Simulation summary

A sheet of ordered Ge$_{0.5}$Sn$_{0.5}$Se$_{2}$ (isotropic in-plane strain of +1.6%) was studied in DFT-LDA, where its lowest optical-branch frequency at the BZ center (negative for an imaginary mode) equals 63.83 cm^-1.
Within GGA-PBE, cubic barium titanium oxide [Pm$\bar{3}$m] (under biaxial strain of +1% in the (001) plane) is found to have a strain energy E$_{s}$ of 2.309 meV/atom and an average in-plane stress (tensile positive) of 2.948 GPa.
Within AM05, ThCr2Si2-type BaCo2As2 [I4/mmm] is found to have an average DOS within approximately ±0.2 eV of the Fermi level of 0.741 states/eV per atom, a spin polarisation near the Fermi level of 19.07 % and a maximum site-projected spin moment of 0.495 μB.
In experiments on AlN (P63mc), the volume is 10.43 Å³/atom (diffraction). w-aluminum nitride was studied in GGA-PBE, where its volume equals 10.7 Å3/atom.
A sheet of Pt$_{2}$HfSSe$_{5}$ (uniaxially strained by +2% along a shortest lattice vector) was studied in PW91 (remark: doubtful), where its electron affinity equals 4.79 eV.
Within BLYP+D3, LaMg$_{4}$NaSb$_{4}$ [P2/m] is found to have an enthalpy of formation of -0.80 eV atom⁻¹.
Pt$_{3}$PdGe$_{2}$Si$_{2}$ [Pm] (using the PdNi$_{3}$Ge$_{2}$Si$_{2}$ cell parameters) was studied in revPBE, where its average DOS within approximately ±0.2 eV of the Fermi level equals 0.255 states/eV per atom.
Within PBE+U, AlPd$_{2}$Gd [Pnma] is found to have an enthalpy of formation of -0.89 eV atom⁻¹.
Experimentally, IrSi (Pnma) at ambient pressure has a volume of 13.99 Å³/atom (diffraction). MnP-type iridium monosilicide (under an applied pressure of 5 GPa) was studied in r2SCAN meta-GGA, where its volume equals 13.9 Å3/atom.
chalcopyrite magnesium germanium phosphide was studied in PET-OMat-S (machine-learned potential), where its volume equals 22.6 Å3/atom.
Within GGA-PBEsol, Li3RuC4 [Immm] is found to have a calculated density of 3.462 g/cm^3, an average nearest-neighbour interatomic distance of 1.748 Å, an a-axis lattice constant of 3.296 Å, a unit-cell parameter b of 4.396 Å, a lattice constant c of 11.25 Å and an average distance from the Li site to its first coordination shell of 2.302 Å.
HfSn2N4 [Pm] was studied in GGA-PBEsol, where its mean distance d$_{avg}$ of the 4 nearest atoms from the Hf site equals 2.052 Å.
BiVO$_{4}$ (bismuth orthovanadate) [P$\bar{4}$m2] was studied in GGA-PBEsol, where its average DOS within approximately ±0.2 eV of the Fermi level equals 0.295 states/eV per atom.
Within PW91, Ag2TaNbO6 [R3] is found to have a CBM effective mass of 0.59 mₑ.
Ti$_{4}$HfS$_{3}$Se$_{7}$ [P3m1] (under biaxial strain of +2.4% in the (0001) plane) was studied in r2SCAN+D3(BJ), where its strain perpendicular to the (0001) plane equals -1.531 %.
Within GGA-PBEsol, ZnCdMg$_{2}$O$_{4}$ [Pm] (under biaxial strain of -2% in the (001) plane) (remark: without LO-TO splitting) is found to have a top zone-centre optical mode of 607 cm^-1.